We ran revPBE on a (0 1 0) slab of C54 titanium disilicide (space group Fddd, no. 70) (10.3 Å thick film) and found that its density of states within about 0.2 eV of the Fermi level is 0.538 states/eV per atom.
We ran PBEsol on a (10-10) slab of tantalum nitride (space group P63/mmc, no. 194) (5.0 Å thick film) and found that its surface energy is 2.38 J/m2.
We ran PBE on the (110) surface of Nb (space group Im-3m) (9.3 Å film) and found that its work function is 4.51 eV. Experimentally, it has a work function of 4.63 eV ((110) face).
When a (0 1 0) slab of NiAl2 (space group P21/m, no. 11) (7.0 Å thick film) is calculated with optB88-vdW (remark: doubtful: it includes the strain energy of another functional's geometry), the surface energy is 1.20 J/m2.
We ran LDA on Na6O2BrCl (space group Fm-3m, no. 225) and found that its electron effective mass is 0.31 m_e.
When a (1 0 0) slab of Mn2RuPtP2 (space group Pmn21, no. 31) (5.4 Å thick film) is calculated with r2SCAN, the magnetic moment is 1.25 μB/atom.
We ran r2SCAN+rVV10 on a 2D form of SnBiSbTe4 (space group C2/m, no. 12) (layer count 1) and found that its computed band gap is 0.86 eV.
When Mg3Zn2CdO6 (space group P31m) is calculated with r2SCAN, the lattice constant a is 5.746 Å, the lattice constant c is 5.236 Å, the density is 4.570 g/cm³, the mean distance to the nearest neighbour is 1.988 Å and the shortest distance between two atoms is 1.960 Å.
We ran PBE on a (1 1 0) slab of zinc-blende SiGe (d_slab = 9.9 Å, hydrogen termination) and found that its electron affinity is 3.44 eV.
When a (0 0 1) slab of Ta3GeSi5 (space group C2, no. 5) (13.3 Å thick film) is calculated with PBEsol (remark: doubtful: it includes the strain energy of another functional's geometry), the surface energy is 2.62 J/m2.
When Cl replacing Se in CuCNSe (space group R3m, no. 160) (substituted fraction x = 1/8) is calculated with PBE (remark: doubtful: the moment doesn't fit the electron count, so bands are partly filled on this k-mesh), the net spin moment of the cell is 0.635 μB and the largest spin moment on one atom is 0.076 μB.
When a (0 1 0) slab of HfTaNbC3 (space group Imm2, no. 44) (4.5 Å thick film) is calculated with PET-MAD-S 1.6 (machine-learned potential), the surface energy is 1.89 J/m2.
When a neutral vacancy on the S sublattice (site 2 of 3) in Mg7ZnS8 (space group Cmmm, no. 65) (32-atom host supercell) is calculated with r2SCAN, the mean outward shift of the defect site's first shell of neighbours is -0.106 Å and the largest shift of a host atom is 1.144 Å.
We ran PBEsol on the (110) surface of WAs (space group I41md) (5.9 Å film) (remark: doubtful: it includes the strain energy of another functional's geometry) and found that its surface energy is 1.49 J/m2.
When a 2D form of BiSb5Se9 is calculated with PBEsol, the ionization potential is 5.47 eV.
We ran MACE-MPA-0+D3(BJ) (machine-learned potential) on BaSrZrTiO6 (space group F-43m, no. 216) and found that its bulk modulus is 164 GPa.
We ran HSE06 on a (0 1 0) slab of GeSi3 (space group P21/m, no. 11) (d_slab = 3.9 Å, hydrogen termination) and found that its computed smallest direct gap is 4.003 eV.
We ran LDA on the (11-20) surface of Ti2NCl (space group P-6m2) (6.0 Å film) and found that its density of states within about 0.2 eV of the Fermi level is 0.896 states/eV per atom.
When F replacing O (6-fold site) in lanthana (space group P-3m1, no. 164) (-1% biaxial strain in the (0001) plane, 1/18 doping) is calculated with SevenNet-0 (machine-learned potential), the substitution energy is -0.38 eV.
We ran WC on a neutral interstitial Cu atom in WSiC2 (space group P3m1, no. 156) (36-atom host supercell) and found that its density of states within about 0.4 eV of the Fermi level is 0.313 states/eV per atom.
When O substituting for C (site 3 of 3) in Ta2Mo3C5 (space group P-6m2) (6.67% O) is calculated with LDA, the density of states within about 0.4 eV of the Fermi level is 0.368 states/eV per atom.
We ran r2SCAN on a (1 1 0) slab of HfTiN2 (space group P4/mmm, no. 123) (6.5 Å thick film) (remark: doubtful: it includes the strain energy of another functional's geometry) and found that its surface energy is 1.51 J/m2.
We ran PBE+D3(BJ) on a neutral vacancy on the In sublattice (3-fold site) in In2CTe (space group R3m, no. 160) (biaxial ε∥ = -1%, (0001) plane in the ordered lattice's basis, cell size 28 atoms) and found that its net spin moment of the cell is 2.927 μB and its largest spin moment on one atom is 0.385 μB.
When InGaScAlO6 (space group Cm, no. 8) is calculated with PBE, the mean distance from Al to its 4 nearest neighbours is 1.815 Å and the mean distance from Sc to its 4 nearest neighbours is 2.108 Å.